First-principles data

TiTaWN$_{3}$ [Pm] by rev-vdW-DF2 => volume 10.1 Å³ per atom
SnGe [I-4m2], uniaxially strained by +1% along [110] by PET-MAD-S 1.6 (machine-learned potential) => volume 23.5 Å³ per atom
costibite cobalt sulfoantimonide [Pmn2$_{1}$], -1% isotropic strain within the (100) plane by PET-OMat-S (machine-learned potential) => volume 17.0 Å³ per atom [measured: unstrained CoSbS (Pmn21): volume = 17.15 Å³/atom (diffraction)]
K$_{2}$Sr$_{3}$La$_{2}$O$_{7}$ [Immm], uniaxially strained by +2.4% along [100] by optB88-vdW => volume 18.8 Å³ per atom
FeCl2 [C2/m], +1.5% biaxial strain in the (001) plane by rev-vdW-DF2 (remark: not the ground state) => volume 21.0 Å³ per atom [measured: unstrained FeCl2 (R-3m): volume = 21.91 Å³/atom (diffraction)]
ZrHf3Si8 [Cm] by DFT-PBEsol => volume 16.0 Å³ per atom
dicesium sodium yttrium hexachloride [Fm-3m] by PET-MAD-S 1.6 (machine-learned potential) => volume 31.0 Å³ per atom [measured: volume = 30.97 Å³/atom (diffraction)]
dialuminum triselenide [R3], +1.5% isotropic strain within the (0001) plane by DFT-PBEsol => volume 24.9 Å³ per atom [measured: unstrained Al2Se3 (Cc): volume = 24.63 Å³/atom (diffraction)]
NbWMoSi$_{6}$ [Fmm2], -0.8% isotropic strain within the (001) plane by PET-MAD-S 1.6 (machine-learned potential) => volume 13.5 Å³ per atom
VMo$_{3}$N$_{4}$ [P-3m1], -1% isotropic strain within the (0001) plane by PET-OMat-S (machine-learned potential) => volume 9.6 Å³ per atom
zircon-type calcium chromate(VI) by DFT-PBEsol => volume 13.5 Å³ per atom [measured: volume = 13.89 Å³/atom (diffraction)]
molybdenum mononitride [P6$_{3}$mc], under 8 GPa pressure by DFT-PBE => volume 11.5 Å³ per atom
rock-salt zirconium(III) nitride, uniaxially strained by -2.4% along [001] by SevenNet-l3i5 (machine-learned potential) => volume 12.1 Å³ per atom [measured: unstrained ZrN (Fm-3m): volume = 11.99 Å³/atom (diffraction)]
half-Heusler ScNiBi by SevenNet-0 (machine-learned potential) => volume 20.4 Å³ per atom
CuPt-ordered InGaSb$_{2}$, -2.4% isotropic strain within the (0001) plane by TPSS => volume 31.5 Å³ per atom
GeTi2O6 [C2] by MACE-MPA-0 (machine-learned potential) => volume 18.2 Å³ per atom
Ta$_{6}$AuAg [Pm-3] by EAM (force field) => volume 18.8 Å³ per atom
MnNi$_{5}$O$_{8}$ [F-43m] by PBE+U => volume 10.3 Å³ per atom
Rb$_{2}$CrI$_{6}$O$_{18}$ [P-1] by PBE+U => volume 17.0 Å³ per atom
alpha-rubidium tetrafluoroaluminate [P4/mbm] by DFT (LDA) => volume 12.9 Å³ per atom [measured: volume = 13.74 Å³/atom (diffraction)]
InAl2 [I4/mmm] by DFT (LDA) => volume 18.8 Å³ per atom
Ga$_{3}$AlN$_{4}$ [Pmm2] by DFT-PBEsol => volume 11.1 Å³ per atom
Rb$_{2}$P$_{3}$ [Fmmm] by PET-OMat-S (machine-learned potential) => volume 33.5 Å³ per atom [measured: volume = 31.77 Å³/atom (diffraction)]
CdO [Fm-3m] by rSCAN => volume 13.0 Å³ per atom [measured: volume = 12.94 Å³/atom (diffraction)]
W$_{4}$SSe$_{6}$Te [Cm], -2.25% isotropic strain within the (100) plane by GFN1-xTB (tight binding) => volume 17.9 Å³ per atom
TiAg [P4/nmm] by DFT-PBEsol => volume 16.4 Å³ per atom [measured: TiAg (P4/mmm): volume = 17.17 Å³/atom (diffraction)]
Sn$_{2}$S$_{2}$SeTe [P3m1], -0.75% isotropic strain within the (0001) plane by PBE+D3(BJ) => volume 25.1 Å³ per atom
Dy$_{3}$Tb$_{5}$FeAl$_{3}$ [P6$_{3}$mc] by DFT-PBE => volume 25.8 Å³ per atom
BaSrZr$_{2}$O$_{6}$ [Fm-3m] by rigid-ion Morse (force field) => volume 14.6 Å³ per atom
Fe2CoNi [Pmmm], -1% uniaxial strain along [010] by DFT (LDA) (remark: doubtful) => volume 10.0 Å³ per atom
manganese metagermanate [R3c] by DFT-PBEsol (remark: not the ground state) => volume 10.0 Å³ per atom [measured: MnGeO3 (Pbca): volume = 12.07 Å³/atom (diffraction)]
wurtzite zinc monosulfide [P6$_{3}$mc] by DFT (LDA) => volume 19.0 Å³ per atom [measured: volume = 19.81 Å³/atom (diffraction)]